matlockite-type SrClF by G₀W₀@r²SCAN (with r²SCAN's spin-orbit coupling added) => calculated lowest direct energy gap at the G0W0 level including spin–orbit interaction 9.20 eV, calculated ΔEg (direct minus fundamental, SOC-corrected G0W0) 0.00 eV
Be1 N4 Si2 Zn1 (No. 7) by HSE06+D3 => magnetization M 0.00 Bohr magnetons per atom
(001)-oriented C1 Fe2 Si1 Zr1 surface (No. 63) by r²SCAN => surface energy per unit area 2.56 J/m^2
spinel ZnFe2O4 (Fd-3m) by r²SCAN => bulk modulus B 183 GPa [lab value: bulk modulus 178 GPa (franklinite, isothermal, third-order Birch-Murnaghan, K' = 4.6)]
α-Ga₂O₃ by HSE => volume 9.6 Å³ per atom [lab value: Ga2O3 (C2/m): volume 10.44 Å³/atom (273 K, diffraction)]
Nd1 Ni1 Sb1 (No. 216) by r²SCAN => ρ 7.90 g cm⁻³, decomposition energy (negative if stable) 27 meV/atom
Bi2 Br1 Dy1 O4 (No. 123) by r²SCAN => shear modulus G 42 GPa, modulus of elasticity 107 GPa
Bi2 S3 Sb2 (No. 166) by r²SCAN+rVV10 => formation enthalpy -0.29 eV per atom
hexagonal perovskite Ba₅Ta₄O₁₅ by DFT-LDA => formation enthalpy -3.39 eV per atom
Sr8Y3Cu8GaNb4O32 (Imm2) by r²SCAN+U => formation enthalpy -2.61 eV per atom
Sc2SnO (P63/mmc) by r²SCAN+rVV10 => magnetization M 0.00 Bohr magnetons per atom
Al1 Ca3 F1 O14 Si3 Ti2 (No. 2) by r²SCAN => volume 11.3 Å³ per atom
Zn16GeSi7O32 (Cm), (011) surface by r²SCAN => surface energy per unit area 0.82 J/m^2
Ni1 Rh2 Sr2 (No. 64) by r²SCAN => signed spin polarisation of the current (majority +, minority −) 0.00 %, smallest principal plasma frequency 0.36 eV, maximum plasma frequency over all directions 4.60 eV, resistivity–MFP product 23.6 10⁻¹⁶ Ω m², (ρλ)_min (best transport axis) 13.4 10⁻¹⁶ Ω m², RMS Fermi velocity vF,rms 4.20 10⁵ m/s
CaCuF4 (I4/mcm), ion: F, by: vacancy, directions: 3 by a search for hops corrected in HSE06 (with a learned potential, which alone relaxed some or all structures) => HSE06 hybrid-functional 3D percolation barrier for fluorine vacancy hopping 0.79 eV
Ba3CaSn2O6 (P-3m1) by HSE => calculated band gap 2.56 eV
Ni1 O6 Se1 Zn2 (No. 146) by r²SCAN+U => bulk modulus B 152 GPa
Bi12SiO20 (I23) by DD-RSH-CAM with spin-orbit coupling => calculated band gap 3.92 eV [lab value: band gap 3.4 eV (80 K, photocurrent excitation)]
Ti2Ni-type Hf₂Co by r²SCAN => magnetization M 0.00 Bohr magnetons per atom
Al3 Fe2 (No. 139) by GGA-PBEsol => shear modulus G 102 GPa, modulus of elasticity 254 GPa
(011̄5)-oriented Co2 Pd3 surface (No. 166) by r²SCAN => work function Φ 4.94 eV
(111)-oriented Mg4 Pr1 Y1 surface (No. 216) by r²SCAN => E_ads(H) from r2SCAN -0.68 eV
(101̄0)-oriented Ag18 Cu1 N6 O18 Se5 surface (No. 143) by r²SCAN => surface energy per unit area 0.46 J/m^2
LaNiBN (P4/nmm), (110) surface, no spin by r²SCAN => surface energy per unit area 1.17 J/m^2
O28 Ti4 V7 W1 (No. 146) by r²SCAN (remark: the magnetic order is undecided) => max. atomic moment 0.09 μ_B, saturation magnetisation μ_0M_s 0.01 T, absolute DOS spin polarization at EF 15 %
K2AgNbS4 (Fddd) by r²SCAN => volume 28.0 Å³ per atom [lab value: volume 27.62 Å³/atom (diffraction)]
(0001)-oriented Ca1 Zn2 surface (No. 194) by r²SCAN => surface energy per unit area 0.94 J/m^2
(021)-oriented Cu2 Hg1 Pb1 S3 Se1 surface (No. 8) by r²SCAN => surface energy per unit area 0.30 J/m^2
Nb4W3 (R-3m) by r²SCAN => volume 16.9 Å³ per atom
TlBiS2 (R-3m) by r²SCAN => ρ 7.26 g cm⁻³, decomposition energy (negative if stable) -19 meV/atom, E_coh 3.06 eV per atom
Y₂Ru₂O₇ pyrochlore by r²SCAN => ρ 6.25 g cm⁻³, decomposition energy (negative if stable) -19 meV/atom, E_coh 6.16 eV per atom
Cd1 O6 Sn1 Te1 (No. 149) by the study of doping limits (r²SCAN, against HSE06's band edges) => CBM energy minus n-type Fermi-level pinning energy -0.61 eV, EF − EV at the p-type doping limit 2.12 eV